First-principles data

We ran DFT (PBEsol) on monoclinic Hf₂RuSi₂ [C2/m, No. 12] and found that its V/N is 16.2 A^3/atom. We ran SevenNet-l3i5 (machine-learned potential) on monoclinic La₂Ir₂RuNi [C2/m, No. 12] and found that its V/N is 18.7 A^3/atom. When tetragonal ordered CoGa₀.₇₅Al₀.₂₅ [P4/mmm, No. 123] is calculated with SevenNet-0 (machine-learned potential), the V/N is 11.9 A^3/atom. We ran MACE-MPA-0 (machine-learned potential) on monoclinic AgO [C2/c, No. 15] and found that its V/N is 15.9 A^3/atom. In the lab, it shows a volume of 13.33 Å³/atom (diffraction). We ran WC on cubic Na₃TeF [Pm-3m, No. 221] and found that its V/N is 20.5 A^3/atom. When orthorhombic BaRhCuSn₂ [F222, No. 22] is calculated with DFT (r2SCAN), the V/N is 24.4 A^3/atom. We ran r2SCAN+D4 on LuLaO2 [R-3m] and found that its V/N is 14.9 A^3/atom. When monoclinic Mo₃WSeS₇ [Cm, No. 8] is calculated with MACE-MPA-0+D3(BJ) (machine-learned potential), the V/N is 18.1 A^3/atom. When Zr3In2Al [P4/mmm] is calculated with DFT (r2SCAN), the V/N is 21.0 A^3/atom. We ran DFT (PBEsol) on monoclinic ordered CaS₀.₈Se₀.₂ [C2/m, No. 12] and found that its V/N is 22.9 A^3/atom. We ran N12 on monoclinic ZnCoTe₂O₆ [P2₁/c, No. 14] and found that its V/N is 11.7 A^3/atom. We ran DFT (r2SCAN) on monoclinic Ag₈Ge [C2/m, No. 12] and found that its V/N is 17.3 A^3/atom. We ran MACE-MPA-0 (machine-learned potential) on monoclinic YNbO₄ [P2/c, No. 13] and found that its V/N is 12.7 A^3/atom. Experimentally, YNbO4 (C2/c) has a volume of 12.22 Å³/atom (diffraction). We ran MACE-MPA-0 (machine-learned potential) on tetragonal BaPb₃Ti₂Nb₂O₁₂ [I4mm, No. 107] and found that its V/N is 13.7 A^3/atom. We ran DFT (r2SCAN) on monoclinic Y₄Se₃STe₂ [C2, No. 5] and found that its V/N is 31.7 A^3/atom. We ran PET-OMat-S (machine-learned potential) on tetragonal IrCoGe₂ [P4/mmm, No. 123] and found that its V/N is 13.8 A^3/atom. When monoclinic Mg₂Zn₆SeSTe₆ [Cm, No. 8] is calculated with DFT (PBEsol), the V/N is 27.1 A^3/atom. When monoclinic Ba₄Sr₃MgSi₄ [Pm, No. 6] is calculated with MACE-MPA-0 (machine-learned potential), the V/N is 33.6 A^3/atom. We ran MACE-MPA-0+D3(BJ) (machine-learned potential) on monoclinic Si₄SOSe₆ [Cm, No. 8] and found that its V/N is 26.8 A^3/atom. We ran DFT (PBEsol) on rhombohedral CaLa₂ZrO₆ [R-3, No. 148] and found that its V/N is 14.6 A^3/atom. We ran hybrid DFT (HSE06) on monoclinic Ga₄B₂N₄AsP [Cm, No. 8] and found that its V/N is 11.8 A^3/atom. When orthorhombic Zr₃Pt₂NiGe₃ [Imm2, No. 44] is calculated with DFT (PBEsol), the V/N is 18.3 A^3/atom. We ran DFT (r2SCAN) on hexagonal SrCu₂Al₃ [P6/mmm, No. 191] and found that its V/N is 17.9 A^3/atom. When MgYPt2 [Fm-3m] is calculated with SevenNet-l3i5 (machine-learned potential), the V/N is 19.2 A^3/atom.